Simulation summary

Compound & Space group & System & Theory & Remark & Cell volume per atom [A^3/atom] & observed \\
\hline
indium gallium tungsten oxide (In$_3$Ga$_3$WO$_{12}$) & R3 & +1% (0001) biaxial strain & r2SCAN+rVV10 & - & 11.4 & - \\
molybdenum chromium silicide (MoCrSi$_2$) & P2$_1$ & -1.6% (001) biaxial strain & MACE-MPA-0 (machine-learned potential) & - & 13.6 & - \\
AlB2-type HfB2 & P6/mmm & at 4 GPa & PET-OMAD-S (machine-learned potential) & - & 9.6 & HfB2 (P6/mmm) at ambient pressure: volume 9.90 Å³/atom (diffraction) \\
zinc-blende GaAs & F-43m & - & GFN1-xTB (tight binding) & - & 24.1 & volume 22.59 Å³/atom (diffraction) \\
lead strontium titanium oxide (PbSrTi$_2$O$_6$) & P4mm & - & r²SCAN & - & 12.2 & - \\
hcp Ti & - & +0.8% (0001) biaxial strain & PBEsol & - & 16.8 & unstrained Ti (P63/mmc): volume 17.66 Å³/atom (diffraction) \\
Be$_3$CS & P3m1 & -2.4% (0001) biaxial strain & PET-MAD-S 1.6+D3(BJ) (machine-learned potential) & doubtful: it relaxed to a cell whose proportions differ from the given one's by over 8% & 10.8 & - \\
zirconium vanadium nitride (ZrV$_6$N$_7$) & R$\bar{3}$ & - & PBEsol & - & 9.0 & - \\
indium scandium zinc oxide (InScZnO$_4$) & R3m & - & MACE-MPA-0 (machine-learned potential) & - & 13.1 & - \\
molybdenum rhenium selenide (MoReSe$_4$) & P$\bar{6}$m2 & - & vdW-DF-cx & - & 20.0 & - \\
scandium platinum gallium antimonide (Sc$_2$Pt$_8$GaSb) & R3m & - & PBEsol & - & 17.4 & - \\
cesium rubidium bromide (Cs$_5$RbBr$_6$) & P2/m & -0.8% [100] uniaxial strain & PW91 & - & 40.1 & - \\
aluminum scandium nitride (Al$_2$Sc$_3$N$_5$) & Immm & - & PET-OMAD-S (machine-learned potential) & - & 10.1 & - \\
In$_5$P$_2$As$_3$ & Imm2 & -1% (010) biaxial strain & PET-MAD-S 1.6 (machine-learned potential) & - & 26.9 & - \\
tin silicide (SnSi$_2$) & C2/m & - & PBE & - & 25.1 & - \\
Ruddlesden-Popper Sr$_2$SnO$_4$ & I4/mmm & +1% (100) biaxial strain & PBEsol & - & 15.0 & - \\
B20 RuGe & P2$_1$3 & - & PET-OMat-S (machine-learned potential) & - & 14.6 & - \\
Hg$_2$Ca$_2$AsSb & P4mm & - & PET-OMat-S (machine-learned potential) & - & 31.5 & - \\
barium tin titanium oxide (Ba$_2$SnTiO$_6$) & P4/mmm & relaxed from Pmmm & rigid-ion Morse (force field) & - & 13.4 & - \\
B1 InN & - & - & LDA & - & 12.3 & InN (P63mc): volume 15.39 Å³/atom (diffraction) \\
Si$_2$N$_2$O & Cmc2$_1$ & -1% (100) biaxial strain & r²SCAN & - & 11.7 & unstrained Si2N2O (Cmc21): volume 11.82 Å³/atom (diffraction) \\
gallium aluminum nitride (GaAl$_2$N$_3$) & P3m1 & +1.5% (10$\bar{1}$0) biaxial strain & PBE & - & 11.3 & - \\
IrMoO5 & Amm2 & -1.6% biaxial strain in the (001) plane & PBEsol & - & 12.6 & - \\
GeSiO$_4$ & C2 & -1.6% (001) biaxial strain & LDA & - & 14.5 & - \\